Calculated properties

orthorhombic In$_{2}$GaAlSb$_{4}$ (Amm2) was studied in r²SCAN, where its atomic volume equals 32.1 Å3/atom.
Within GGA-PBEsol, cubic CsRbLaRuO$_{6}$ (F-43m) is found to have an atomic volume of 15.6 Å3/atom.
tetragonal Ir$_{4}$HgAl$_{3}$ (P4/mmm) was studied in r²SCAN, where its atomic volume equals 14.5 Å3/atom.
monoclinic Pt$_{3}$TiTeSe$_{7}$ (Cm) ((001) in-plane biaxial strain of +1.6%) was studied in rev-vdW-DF2, where its atomic volume equals 22.6 Å3/atom.
NiPtAl2 (P4/mmm) was studied in GGA-PBEsol, where its atomic volume equals 13.1 Å3/atom.
cubic Ag$_{2}$ZnO$_{4}$ (Fd-3m) was studied in SevenNet-l3i5 (machine-learned potential), where its atomic volume equals 13.0 Å3/atom.
tetragonal NpSi$_{3}$ (P4/mmm) ((001) in-plane biaxial strain of +0.8%) was studied in r²SCAN, where its atomic volume equals 16.6 Å3/atom.
rhombohedral Co$_{2}$Cu$_{3}$ (R-3m) was studied in PET-OMat-S (machine-learned potential), where its atomic volume equals 11.4 Å3/atom.
Within r2SCAN+D3(BJ), triclinic C$_{14}$H$_{14}$N$_{4}$O$_{4}$ (P-1) (1 GPa) is found to have an atomic volume of 8.6 Å3/atom. In the lab, C14H14N4O4 (P-1) at ambient pressure shows a volume of 9.93 Å³/atom (298 K, diffraction).
triclinic SrCaMoO$_{5}$ (P1) was studied in r²SCAN, where its atomic volume equals 16.2 Å3/atom.
tetragonal Cu$_{2}$LaYS$_{4}$ (I-4m2) was studied in GGA-PBEsol, where its atomic volume equals 19.8 Å3/atom.
ferroelectric LiNbO$_{3}$ was studied in MACE-MPA-0 (machine-learned potential), where its atomic volume equals 11.2 Å3/atom. In experiments on LiNbO3 (R3c), the volume is 10.62 Å³/atom (293 K, diffraction).
Within PET-OMat-S (machine-learned potential), TiPtNi2Si4 (Pm) (-2% uniaxial strain along [001]) is found to have an atomic volume of 13.8 Å3/atom.
Within GGA-PBEsol, Au8Pb2Sb (C2/m) is found to have an atomic volume of 20.5 Å3/atom.
Within r²SCAN, tetragonal Ti$_{5}$Te$_{4}$ (I4/m) is found to have an atomic volume of 21.7 Å3/atom. As measured, it has a volume of 21.65 Å³/atom (diffraction).
Within r²SCAN, InAl2BP4 (Cm) is found to have an atomic volume of 19.3 Å3/atom.